{"formula": "WNi3", "sg": "I4/mmm", "case": "(100) surface, 5.3 Å film", "xc": "HSE06", "calculated band gap [eV]": 0.00}
{"formula": "Ga6ZnMg5(001)", "sg": "Immm", "case": "12.7 Å thin film", "xc": "HISS", "calculated band gap [eV]": 0.00}
{"formula": "GdSeO3Cl(010)", "sg": "Pnma", "case": "3.5 Å thin film", "xc": "HISS", "calculated band gap [eV]": 6.65}
{"formula": "Y2MgSe3", "case": "(001) surface slab, slab thickness of about 9 Å, surface indexed in the ordered cell", "xc": "PBEsol+SOC", "calculated band gap [eV]": 0.00}
{"formula": "Ni2PTe2", "sg": "P63/mmc", "case": "free-standing 2D crystal, number of layers: 1", "xc": "r²SCAN+D3(BJ)", "calculated band gap [eV]": 0.00}
{"formula": "AlGa2B2As5(010)", "sg": "Cm", "case": "5.6 Å thin film", "xc": "HSE06", "calculated band gap [eV]": 0.81}
{"formula": "MgCaS2(001)", "sg": "Cmcm", "case": "13.7 Å thin film", "xc": "rev-vdW-DF2", "calculated band gap [eV]": 2.95}
{"formula": "Ba2MnB2O6", "sg": "C2/m", "case": "(100) surface, 12.5 Å film", "xc": "HSE06", "remark": "not the ground state; doubtful: two programs disagree under PBEsol", "calculated band gap [eV]": 3.10}
{"formula": "Al4Cu(10-11)", "sg": "R-3m", "case": "12.1 Å thin film", "xc": "HSE06", "calculated band gap [eV]": 0.00}
{"formula": "ZrMnPt2", "sg": "I4/mmm", "case": "(100) surface, 6.0 Å film", "xc": "HSE06", "calculated band gap [eV]": 0.00}
{"formula": "InIrY2(110)", "sg": "P4/mmm", "case": "12.1 Å thin film", "xc": "BEEF-vdW", "calculated band gap [eV]": 0.00}
{"formula": "Al2Cu8PtCo3", "sg": "Pm", "xc": "HSE06", "remark": "doubtful: the cell isn't fully relaxed", "calculated band gap [eV]": 0.00}
{"formula": "NiCuAl2", "sg": "Fm-3m", "case": "(110) surface, 4.1 Å film", "xc": "HISS", "calculated band gap [eV]": 0.00}
{"formula": "Zn8PdCa3(100)", "sg": "C2/m", "case": "8.7 Å thin film", "xc": "HSE06", "calculated band gap [eV]": 0.00}
{"formula": "Mg2YAs2", "case": "(11-20) film, about 11 Å thick (on the ordered crystal's own axes), with Al for the outermost Mg", "xc": "HISS+SOC", "calculated band gap [eV]": 0.00}
{"formula": "tricopper germanide(311)", "sg": "Pm-3m", "case": "5.5 Å thin film", "xc": "r2SCAN", "calculated band gap [eV]": 0.00}
{"formula": "CdTlSb", "sg": "Pnma", "xc": "HSE06", "remark": "doubtful", "calculated band gap [eV]": 0.26}
{"formula": "Rh2Pt", "sg": "Pnma", "case": "(100) surface, 8.1 Å film", "xc": "PBEsol", "calculated band gap [eV]": 0.00}
{"formula": "Tl3Na2Br5(100)", "sg": "C2/m", "case": "12.7 Å thin film", "xc": "r²SCAN+SOC", "calculated band gap [eV]": 2.96}
{"formula": "NiPt2Y3(001)", "sg": "P21/m", "case": "10.5 Å thin film", "xc": "HSE06", "calculated band gap [eV]": 0.00}
{"formula": "RhRuSrP2", "sg": "I-4m2", "xc": "HSE06", "calculated band gap [eV]": 0.00}
{"formula": "Sn3Pb3SeTe5(110)", "sg": "P2/m", "case": "11.6 Å thin film", "xc": "mBEEF", "calculated band gap [eV]": 0.38}
{"formula": "Al2Ru4Sc3Lu3", "sg": "I4/mmm", "xc": "r²SCAN+rVV10", "calculated band gap [eV]": 0.00}
{"formula": "AgBO2", "sg": "C2/c", "xc": "N12", "calculated band gap [eV]": 1.99}
{"formula": "MoCu", "sg": "P4/mmm", "xc": "MS1", "calculated band gap [eV]": 0.00}
{"formula": "Pt6Cu2Zn", "sg": "Fmmm", "xc": "v2-sregTM", "calculated band gap [eV]": 0.00}
{"formula": "MgBaAsF", "case": "(100) surface slab, ~11 Å thick, indexed on the ordered crystal's axes, outermost As replaced by P", "xc": "HSE06", "calculated band gap [eV]": 1.99}
{"formula": "BiGaSr4(001)", "sg": "C2/c", "case": "12.3 Å thin film", "xc": "HSE12", "calculated band gap [eV]": 0.26}
{"formula": "RhIrW2", "case": "(110) surface slab, ca. 8 Å thick, outermost rhodium exchanged for nickel", "xc": "PBEsol", "calculated band gap [eV]": 0.00}
{"formula": "Bi2Au3Mg8(010)", "sg": "Cmmm", "case": "21.9 Å thin film", "xc": "HSE06", "calculated band gap [eV]": 0.00}
{"formula": "Co16Ir4AlTi3", "sg": "P-43m", "xc": "PBEsol", "calculated band gap [eV]": 0.00}
{"formula": "ordered In0.5Al0.5P(110)", "sg": "I-42d", "case": "8.0 Å thin film", "xc": "vdW-DF-cx", "calculated band gap [eV]": 1.49, "lab value": "In0.5Al0.5P (alloy, F-43m): smallest direct gap 2.69 eV (film, 5 K)"}